DFT results

Q: What does Stillinger-Weber (force field) give for Cd3HgZn2S6 in P3m1 (remark: without LO-TO splitting)?
A: The highest optical phonon frequency at Γ is 445 cm^-1.

Task: estimate the DFT (PBEsol) result for the magnesium zinc oxide Mg5Zn2O7 in R-3m, rhombohedral (remark: without LO-TO splitting).
Answer: highest optical phonon frequency at Γ 664 cm^-1

Q: What does MACE-MPA-0 (machine-learned potential) give for intermetallic FePdNi in Imm2, orthorhombic (remark: without LO-TO splitting)?
A: The highest optical phonon frequency at Γ is 209 cm^-1.

Q: What does PET-OMat-S (machine-learned potential) give for intermetallic BaMg2Bi2 in P-3m1, trigonal (remark: without LO-TO splitting)?
A: The highest optical phonon frequency at Γ is 219 cm^-1.

Q: What does DFT (PBEsol) give for B20 cobalt monogermanide (pressurized to 6 GPa) (remark: without LO-TO splitting)?
A: The highest optical phonon frequency at Γ is 313 cm^-1.

Task: estimate the DFT (PBE) result for titanium mononitride (remark: doubtful; without LO-TO splitting).
Answer: highest optical phonon frequency at Γ 508 cm^-1

Q: What does DFT (PBEsol) give for trisodium bismuthide in Fm-3m, cubic (remark: without LO-TO splitting)?
A: The highest optical phonon frequency at Γ is 155 cm^-1.

Task: estimate the PET-MAD-S 1.6 (machine-learned potential) result for ordered Sn0.2Si0.8C in R3m, rhombohedral (remark: without LO-TO splitting).
Answer: highest optical phonon frequency at Γ 931 cm^-1

Task: estimate the r2SCAN meta-GGA result for anti-Ruddlesden-Popper Ca4Sb2O ((001)-plane biaxial strain: -1%) (remark: without LO-TO splitting).
Answer: highest optical phonon frequency at Γ 373 cm^-1

Task: estimate the PET-OMAD-S (machine-learned potential) result for BaAl2ZrO6 in R32 (at 6 GPa) (remark: without LO-TO splitting).
Answer: highest optical phonon frequency at Γ 774 cm^-1

Task: estimate the DFT (PBE) result for Tl3ClBr2 in P-6m2, hexagonal ((0001)-plane biaxial strain: -2.4%) (remark: without LO-TO splitting).
Answer: highest optical phonon frequency at Γ 138 cm^-1

Q: What does DFT (PBEsol) give for disilicon dinitride oxide in Cmc21, orthorhombic ((100)-plane biaxial strain: -1%) (remark: without LO-TO splitting)?
A: The highest optical phonon frequency at Γ is 1055 cm^-1.

Task: estimate the SevenNet-0 (machine-learned potential) result for Fe3PtSeTe3 in P3m1, trigonal (remark: without LO-TO splitting).
Answer: highest optical phonon frequency at Γ 203 cm^-1

Task: estimate the PET-MAD-S 1.6 (machine-learned potential) result for the zirconium molybdenum nitride ZrMoN2 in C2/m, monoclinic (remark: without LO-TO splitting).
Answer: highest optical phonon frequency at Γ 606 cm^-1

Experimentally, unstrained SiC (3-layer polytype, F-43m) has a highest zone-centre phonon of 795 cm⁻¹ (Raman).
Task: estimate the DFT (PBE) result for 4H-carborundum ((0001)-plane biaxial strain: +2.4%) (remark: without LO-TO splitting).
Answer: highest optical phonon frequency at Γ 878 cm^-1

Q: What does PET-OMAD-S (machine-learned potential) give for the zirconium tungsten molybdenum nitride ZrW2MoN4 in P2/m, monoclinic (remark: without LO-TO splitting)?
A: The highest optical phonon frequency at Γ is 607 cm^-1.

Q: What does PET-OMAD-S+D3(BJ) (machine-learned potential) give for ordered Mg0.25Cd0.5Zn0.25S in I-4, tetragonal (remark: without LO-TO splitting)?
A: The highest optical phonon frequency at Γ is 372 cm^-1.

Q: What does PBE+D3(BJ) give for bismuth trisulfide in R-3m, rhombohedral (remark: without LO-TO splitting)?
A: The highest optical phonon frequency at Γ is 264 cm^-1.

Experiment gives TaAs2 (C2/m) a highest zone-centre phonon of 286 cm⁻¹ (by Raman scattering, on a single crystal).
Q: What does DFT (PBEsol) give for TaAs2 in I4/mmm (remark: without LO-TO splitting)?
A: The highest optical phonon frequency at Γ is 219 cm^-1.

Q: What does DFT (PBEsol) give for intermetallic RuNiAl2 in P4/mmm, tetragonal (-1.5% uniaxial strain parallel to [100]) (remark: without LO-TO splitting)?
A: The highest optical phonon frequency at Γ is 384 cm^-1.

Q: What does DFT (PBEsol) give for titanium monosilicide in Cmmm, orthorhombic (-3.6% uniaxial strain parallel to [001]) (remark: without LO-TO splitting)?
A: The highest optical phonon frequency at Γ is 386 cm^-1.

Q: What does MACE-MPA-0 (machine-learned potential) give for PtRu3GeSi3 in Pm, monoclinic (remark: without LO-TO splitting)?
A: The highest optical phonon frequency at Γ is 372 cm^-1.

Task: estimate the GFN1-xTB (tight binding) result for NbSi4C5 in I-4m2 (remark: without LO-TO splitting).
Answer: highest optical phonon frequency at Γ 755 cm^-1

Task: estimate the r2SCAN meta-GGA result for the manganese platinum nickel nitride Mn6PtNiN2 in P4/mmm, tetragonal (remark: without LO-TO splitting).
Answer: highest optical phonon frequency at Γ 727 cm^-1